## ZnV2O4 (I41/amd)
SevenNet-l3i5 (machine-learned potential) results
volume: 11 Å³ per atom
observed: ZnV2O4 (Fd-3m): volume = 10.62 Å³/atom (diffraction)

## Ti4C2SnPb (P2/m)
HSE results
volume: 15 Å³ per atom

## CuNiRu (Imm2), under 10 GPa
DFT-LDA results
volume: 11 Å³ per atom

## HgCd3Se2Te2 (R3m)
r²SCAN results
volume: 32 Å³ per atom

## MgLa2SiO6 (R-3), -3.6% biaxial strain in the (0001) plane
PET-OMat-S (machine-learned potential) results
volume: 11 Å³ per atom

## ScCuBe2Te4 (C2)
GGA-PBEsol results
volume: 26 Å³ per atom

## Hf2PtS4Se2 (Cm)
rev-vdW-DF2 results
volume: 22 Å³ per atom

## Ba2Pb4HfO8 (I4/mmm), at 6 GPa
HSE results
volume: 18 Å³ per atom

## Co4MnTi (F-43m), +3% equibiaxial strain in (001)
GGA-PBEsol results
volume: 12 Å³ per atom

## Mg2Hg2ZnTe5 (I-4m2)
SevenNet-l3i5 (machine-learned potential) results
volume: 35 Å³ per atom

## AgNb3 (P4/nmm)
PET-OMat-S (machine-learned potential) results
volume: 18 Å³ per atom

## Ni2PtRu3 (Pmma)
SevenNet-0 (machine-learned potential) results
volume: 13 Å³ per atom